Calculated properties

1. LuVO3 (space group Pm-3m), on the lattice of PrVO3: HSE06 theoretical bandgap energy 0.00 eV
2. tetragonal ZrGeSb (space group P4/nmm, no. 129): PBEsol theoretical bandgap energy 0.00 eV
3. rhombohedral CuGaO<sub>2</sub> (space group R3m, no. 160): r²SCAN mean density of states in a window of roughly ±0.2 eV centred on E<sub>F</sub> 0.337 states/eV per atom
4. rhombohedral LiSbO<sub>3</sub> (space group R-3, no. 148), -4.5% biaxial strain in the (11-20) plane: SCAN atomic volume 10.4 Å³ per atom [experimental value: unstrained LiSbO3 (Pnna): volume = 10.78 Å³/atom (diffraction)]
5. cubic K<sub>2</sub>ZnZrS<sub>4</sub> (space group F-43m, no. 216): SevenNet-0 (machine-learned potential) lowest ω<sub>opt</sub>(Γ) (< 0 if imaginary) -134.7 cm-1
6. cubic Er (space group Fm-3m, no. 225), +0.8% uniaxial strain along [001]: PBEsol density 9.146 g/cc, nearest-neighbor distance averaged over all atoms 3.489 Å, minimum first-shell distance around Er 3.489 Å, longest Er–X distance (X = first-shell neighbor) 3.509 Å, average lateral strain -0.303 % [experimental value: unstrained Er (hcp, P63/mmc): density = 9.05 g/cm³ (293 K)]
7. rhombohedral ScAlO<sub>3</sub> (space group R32, no. 155), -1% uniaxial strain along [0001]: PBEsol average lateral strain 0.242 %
8. CsCl-type RuSi (space group Pm-3m, no. 221): PET-OMAD-S (machine-learned potential) θ<sub>D</sub> from the mean sound velocity 520.1 K
9. rhombohedral GeSb<sub>2</sub>SeTe<sub>3</sub> (space group R3m, no. 160), -2.4% uniaxial strain along [0001]: PBEsol unit cell dimension a 4.215 Å, unit-cell parameter c 37.50 Å, density 6.718 g/cc, nearest-neighbor distance averaged over all atoms 2.919 Å, minimum first-shell distance around Sb 2.846 Å, longest Sb–X distance (X = first-shell neighbor) 3.098 Å
10. ZrMnSi2 (space group Immm): PBE net magnetic moment μ 0.27 μ_B/atom
11. epsilon-Bi<sub>2</sub>O<sub>3</sub>, -0.5% biaxial strain in the (100) plane: CHGNet 0.3.0 (machine-learned potential) (remark: doubtful: it relaxed to a cell whose proportions differ from the given one's by over 8%) strain energy 0.245 meV atom⁻¹, average in-plane normal stress (+ tensile, − compressive) -0.421 GPa
12. rhombohedral AsGaSe<sub>2</sub>Te (space group R3m, no. 160): r2SCAN+rVV10 formation energy from the elements -0.19 eV/atom
13. Heusler TiCo<sub>2</sub>Sn (space group Fm-3m, no. 225): PBE bulk elastic modulus 166 GPa
14. cubic WP (space group F-43m, no. 216): r²SCAN mean density of states in a window of roughly ±0.2 eV centred on E<sub>F</sub> 1.303 states/eV per atom, avg. Fermi velocity v<sub>F</sub> 3.617 10⁵ m/s
15. trigonal TaSi<sub>3</sub>C<sub>4</sub> (space group P3m1, no. 156): SevenNet-0 (machine-learned potential) G<sub>H</sub> 93.34 GPa, E<sub>Hill</sub> 242.2 GPa, C11 329.7 GPa, C12 126.6 GPa, C13 130.1 GPa, C33 365.1 GPa
16. orthorhombic TlCu<sub>2</sub>TaS<sub>4</sub> (space group Ama2, no. 40), -2.4% biaxial strain in the (001) plane: PBEsol m<sub>e</sub>* 1.30 m0
17. Hg2SSe (space group P3m1), +2% uniaxial strain along [0001]: vdW-DF strain energy 1.861 meV atom⁻¹, uniaxial stress (tension positive) 1.016 GPa
18. rhombohedral ordered Sn<sub>0.1</sub>Si<sub>0.4</sub>Ge<sub>0.5</sub> (space group R3m, no. 160), -2% biaxial strain in the (0001) plane: PBEsol out-of-plane strain ε<sub>⊥</sub> for the (0001) orientation 0.984 %
19. Sn<sub>2</sub>GeMgO<sub>4</sub>, 2D slab, -0.8% uniaxial strain along a shortest lattice vector: HSE06@PBE theoretical minimum direct band gap 3.349 eV
20. tetragonal Ba<sub>2</sub>AlTaSe<sub>6</sub> (space group P4/mmm, no. 123), at 3 GPa: SevenNet-0 (machine-learned potential) atomic volume 25.9 Å³ per atom
21. rhombohedral AgIn (space group R-3m, no. 166): PBE formation energy from the elements 0.02 eV/atom
22. Sn<sub>2</sub>Ge<sub>2</sub>Se<sub>5</sub>S<sub>3</sub>, 2D slab, +2.4% biaxial strain in its plane: PBE (remark: doubtful) electron affinity χ 5.48 eV
23. alpha-alane (AlH<sub>3</sub>), +1% uniaxial strain along [0001]: PBE strain energy 0.231 meV atom⁻¹, uniaxial stress (tension positive) 1.048 GPa
24. orthorhombic ScTaO<sub>4</sub> (space group Cmc2<sub>1</sub>, no. 36): r2SCANh theoretical bandgap energy 4.77 eV